Calculations on the (10-13) surface of YGaAl (space group P63/mmc) with PBEsol yield a surface energy per unit area of 1.34 J m⁻².
With r2SCANh, we obtain for tetragonal Fe₂GeS₄ (space group I4̄) a magnetic moment per atom of 0.00 μ_B/atom.
With r²SCAN, we obtain for orthorhombic YZnGa₂ (space group Cmcm) a magnetic moment per atom of 0.00 μ_B/atom.
With r²SCAN, we obtain for rhombohedral Al₂S₃ (space group R3̄c) a mass per unit volume of 2.90 g cm⁻³ and a cohesive energy E_c of 4.41 eV per atom. Measurements on it find a density of 2.36 g/cm³ (γ). Measurements on Al2S3 (P61) find a cohesive energy of 4.59 eV per atom (heats of formation).
Calculations on orthorhombic LiMg₂SbP (space group Cmcm) with r2SCAN, from the optical spectrum yield a free-carrier plasma frequency ω_p of 4.00 eV.
Calculations on monoclinic Ca₂FeMo₃O₁₂ (space group C2/c) with r2SCAN+U yield a magnetic moment per atom of 0.00 μ_B/atom.
With HSE06, we obtain for cubic Zn₄OS₃ (space group P4̄3m) a calculated E_g (direct) of 2.29 eV.
With r²SCAN, we obtain for tetragonal ZnIn₆Pb₄ (space group I4/mmm) a mass per unit volume of 8.51 g cm⁻³, an energy relative to competing phases of 24 meV atom⁻¹, a cohesive energy E_c of 2.45 eV per atom and an electronic density of states at the Fermi level N(E_F) of 0.46 per eV per atom.
With r²SCAN, we obtain for ScIrSe3 (space group Pnma) a magnetic moment per atom of 0.00 μ_B/atom.
Calculations on a (221) slab of cubic Sc₂O (space group Pn3̄m) with r2SCAN+rVV10 yield an E_vac − E_F of 3.08 eV.
Calculations on tetragonal ordered Ba₁.₅Sr₀.₅ScTaO₆ (space group P4₂/mcm) with r2SCAN, of the electrons alone, at long wavelengths yield a Δn of 0.000 and a refractive index n of 2.118.
Calculations on tetragonal Y₂ZnAs₄ (space group P4̄m2) with PBEsol yield a formation energy per atom of -0.93 eV per atom.
Calculations on cubic Ru₄ZnSi₃ (space group Im3̄m) with r²SCAN yield a mass per unit volume of 9.19 g cm⁻³, an energy relative to competing phases of 38 meV atom⁻¹, a cohesive energy E_c of 5.60 eV per atom and an electronic density of states at the Fermi level N(E_F) of 0.45 per eV per atom.
With r²SCAN, we obtain for orthorhombic YInSiO₄ (space group Pnma) a mass per unit volume of 4.79 g cm⁻³, an energy relative to competing phases of 146 meV atom⁻¹ and a cohesive energy E_c of 6.05 eV per atom.
Calculations on HgAl2GeAs4 (space group I-42m) (temperature: 300) with r²SCAN yield a c-axis κ_lat at room temperature from first-principles Boltzmann transport (r²SCAN) of 5.46 W/(m·K).
Calculations on Hg3In6P7Se2 (space group Imm2) with r2SCAN+rVV10 yield a volume per atom of 26.1 A^3/atom.
With AMSET without the carriers' screening of phonons (r2SCAN's bands fitted to HSE06's, with spin-orbit coupling), we obtain for triclinic In₃AsSe₆ (space group P1̄) a p-type carrier mobility at 600 K computed with AMSET of 8 cm²/(V s), a p-type PF_max (AMSET, 600 K) of 6.0 μW/(cm K²), an AMSET thermopower at 600 K for 10¹⁹ cm⁻³ hole doping of 419 uV/K, a peak p-type ZT at 600 K with an assumed lattice thermal conductivity of 0.32, a hole mobility μ_h at 600 K along the second-highest-mobility axis (AMSET) of 8 cm²/(V s) and a Fröhlich scattering rate for holes in the pristine material at 600 K of 250.9 per ps.
Calculations on orthorhombic La₂YAlTe₆ (space group Cmc2₁) (temperature: 900, bands: hse06, carriers: holes, doping: 19) with AMSET without the carriers' screening of phonons (r2SCAN's bands fitted to HSE06's, with spin-orbit coupling) yield a p-type carrier mobility at 900 K computed with AMSET of 5 cm²/(V s), a hole mobility μ_h at 900 K along the second-highest-mobility axis (AMSET) of 4 cm²/(V s), a relative contribution of polar optical phonons to hole scattering in the pure crystal at 900 K of 95 %, a Fröhlich scattering rate for holes in the pristine material at 900 K of 286.0 per ps, a μ_h (p = 10¹⁹ cm⁻³, 900 K, AMSET) of 4 cm²/(V s) and a σ (p = 10¹⁹ cm⁻³, 900 K, AMSET) of 7 S/cm.
Calculations on trigonal AlSi₈S (space group P3̄m1) with HSE06+D3 yield a magnetic moment per atom of 0.00 μ_B/atom.
Calculations on cubic BaTiO₃ (space group Pm3̄m) (gap: HSE06, wavelength: 589, thickness: 500) with r²SCAN yield a calculated Kane energy at the minimum direct band gap of 0.79 eV.
With r2SCANh, we obtain for MoO3 (space group P-1) a calculated E_g (direct) of 2.70 eV and a mass per unit volume of 4.46 g cm⁻³. Measurements on MoO3 (Pnma) find a density of 4.7 g/cm³ (given as relative density). Measurements on MoO3 (orthorhombic alpha-MoO3, Pnma) find a smallest direct gap of 3.2 eV (nanostructure, diffuse reflectance spectroscopy).
Calculations on NiV2O6 (space group C2/m) with r2SCAN+U yield a calculated bandgap of 2.63 eV.
Calculations on MgMoN2 (space group P63/mmc) with r2SCAN+rVV10 yield a formation energy per atom of -1.13 eV per atom.
Calculations on monoclinic RaIn₄Se₇ (space group C2/c) with r²SCAN yield a mass per unit volume of 4.98 g cm⁻³, an energy relative to competing phases of 60 meV atom⁻¹ and a cohesive energy E_c of 3.35 eV per atom.
With r²SCAN, we obtain for hexagonal Nb₂CuZn₃ (space group P6₃/mmc) a mass per unit volume of 8.53 g cm⁻³, an energy relative to competing phases of 22 meV atom⁻¹, a cohesive energy E_c of 3.67 eV per atom and an electronic density of states at the Fermi level N(E_F) of 0.76 per eV per atom.
Calculations on hexagonal BaPt (space group P6₃/mmc) with r2SCAN+rVV10 yield a mass per unit volume of 9.24 g cm⁻³, an energy relative to competing phases of -31 meV atom⁻¹, a cohesive energy E_c of 5.03 eV per atom and an electronic density of states at the Fermi level N(E_F) of 0.24 per eV per atom.
With r2SCAN+rVV10, we obtain for rhombohedral CsRb₂TlRe₄Te₁₀ (space group R3) a formation energy per atom of -0.46 eV per atom.
Calculations on trigonal PtHfTiO₆ (space group P312) with r2SCAN+U yield a formation energy per atom of -2.58 eV per atom.
With G0W0 from r2SCAN, with spin-orbit coupling where it matters, at 300 K, we obtain for trigonal RuOsP₈ (space group P3̄1c) (start: r²SCAN, carriers: holes) a hole DOS effective mass (G0W0) of 3.14 m_0.
With r²SCAN, we obtain for a (101̄0) slab of wurtzite CdTe a surface energy per unit area of 0.23 J m⁻².
Calculations on tetragonal BaNiC₂ (space group P4₁) with r2SCAN+rVV10 yield a mass per unit volume of 5.92 g cm⁻³, an energy relative to competing phases of 62 meV atom⁻¹ and a cohesive energy E_c of 5.74 eV per atom.
Calculations on a (211) slab of B2 FeCo (space group Pm3̄m) with r²SCAN yield a surface energy per unit area of 2.92 J m⁻².